DFT results

At the TM level, tetragonal BaSb$_{2}$O$_{6}$ (barium antimonate) in P4/mmm, no. 123 shows a V/N of 14.1 Å³ per atom. Experimentally, BaSb2O6 (P-31m) has a volume of 15.59 Å³/atom (294 K, diffraction).

According to PBEsol, tetragonal TaNb$_{5}$Ir$_{2}$ in I4/mmm, no. 139 has a V/N of 16.7 Å³ per atom.

According to HSE06+D3(BJ), monoclinic InAl$_{2}$Te$_{3}$ in C2/m, no. 12 has a V/N of 30.6 Å³ per atom.

According to PET-OMat-S (machine-learned potential), Ba2SrRuO6 in I4/m (remark: not the ground state) has a V/N of 16.0 Å³ per atom.

At the r2SCAN level, orthorhombic W$_{3}$Rh$_{5}$ in Amm2, no. 38 (at 3 GPa) shows a V/N of 14.2 Å³ per atom.

At the PBEsol level, rock-salt cesium fluoride shows a V/N of 26.5 Å³ per atom. In the lab, CsF (Fm-3m) shows a volume of 27.11 Å³/atom (diffraction).

At the MACE-MPA-0 (machine-learned potential) level, rhombohedral WAg$_{5}$ in R32, no. 155 shows a V/N of 17.4 Å³ per atom.

According to r2SCAN, In2GaAlSb2P2 in P1 has a V/N of 27.0 Å³ per atom.